DFT results

AlMoCo4 in F-43m; DFT (LDA) (remark: doubtful: it includes the strain energy of another functional's geometry); energy of formation: -0.16 eV/atom
CuAl2 in P-3m1; PET-OMat-S (machine-learned potential) (remark: without LO-TO splitting); top optical phonon: 340 cm-1
rhombohedral ordered Sc0.8In0.2N in No. 166; DFT-PBE (remark: without LO-TO splitting); top optical phonon: 624 cm-1
tetragonal HfVO4 in No. 119, starting from the F222 structure; DFT-PBEsol; volume: 12.2 Å³/atom
trigonal Sc2GaN3 in No. 164, (0001) in-plane biaxial strain of +1%; DFT-PBE; computed band gap: 0.80 eV
tetragonal TaTiCN in No. 123; DFT (LDA); energy of formation: -1.31 eV/atom
WMoO6 in P4/mmm, at 10 GPa; PET-OMat-S (machine-learned potential); volume: 13.5 Å³/atom
hexagonal AgAl in No. 187, +0.8% strain applied along the [0001] axis; DFT-PBEsol; volume: 16.4 Å³/atom; vs experiment: unstrained AgAl (R-3m): volume = 17.18 Å³/atom (diffraction)
monoclinic ordered Sn0.125Ge0.75Si0.125 in No. 8, +3% biaxial strain parallel to (001), zero out-of-plane strain; DFT-PBEsol (remark: doubtful); energy relative to the unstrained cell: 19.42 meV/atom
HfZr5N6 in Cm, -0.8% biaxial strain in the (001) plane; DFT-PBEsol; volume: 11.6 Å³/atom
rhombohedral Li8HfO6 in No. 148; DFT-PBE; computed band gap: 5.56 eV
Cu2Sb-type MnAlGe in No. 129, -2% strain applied along the [001] axis; DFT-PBEsol; mean transverse strain: 0.543 %
orthorhombic IrNiSi2 in No. 31; DFT (LDA); energy of formation: -0.70 eV/atom
monoclinic V2O5 in No. 15, at the lattice parameters of Ta2O5; optB88-vdW; computed band gap: 1.25 eV; vs experiment: V2O5 (phase not stated): optical gap = 2.2 eV (undoped)
Ge2BiAsTe5 in P3m1, P3m1 order with 30% unlike pairs; LAK (remark: doubtful: it includes the strain energy of another functional's geometry); energy relative to the P3m1 order with 20% unlike pairs: -4.378 meV/atom
tetragonal Fe in No. 139, (001) in-plane biaxial strain of -0.5%; DFT-PBE; computed band gap: 0.00 eV; vs experiment: unstrained Fe (phase not stated): band gap = 0 eV (a metal, no gap)
1T-PtSe2 in No. 164; PBE+D3(BJ); lowest optical phonon at the zone centre (negative if imaginary): 159.5 cm⁻¹
GeSi5 in Pmma, at 3 GPa; DFT-PBE (remark: without LO-TO splitting); top optical phonon: 509 cm-1
trigonal BaSi2, (0001) in-plane biaxial strain of -4.5%; DFT-PBE; volume: 24.1 Å³/atom; vs experiment: unstrained BaSi2 (P-3m1): volume = 25.20 Å³/atom (diffraction)
monoclinic GeSi2 in No. 15, -3.6% biaxial strain parallel to (001), zero out-of-plane strain; PET-OMAD-S (machine-learned potential); energy relative to the unstrained cell: 36.84 meV/atom; mean in-plane stress, positive in tension: -8.516 GPa
cubic Zn2FeSi in No. 225, at a pressure of 12 GPa; DFT-PBE; lattice constant a: 5.816 Å; density: 7.249 g/cm³; mean distance to the nearest neighbour: 2.518 Å; mean distance from the Fe site to its 8 nearest neighbours: 2.518 Å
wurtzite InP in No. 186; LAK; transverse speed of sound in a polycrystal: 2.527 km/s; elastic Debye temperature: 281.4 K; vs experiment: InP (F-43m): Debye temperature = 321 K; InP (zincblende, F-43m): transverse speed of sound = 3.103 km/s (300 K, one of two shear modes)
trigonal VSn2S6 in No. 164; DFT-PBEsol; computed band gap: 0.00 eV
hexagonal Y3Ni13B2 in No. 191, at a pressure of 4.5 GPa; DFT-PBEsol; change in volume: -2.444 %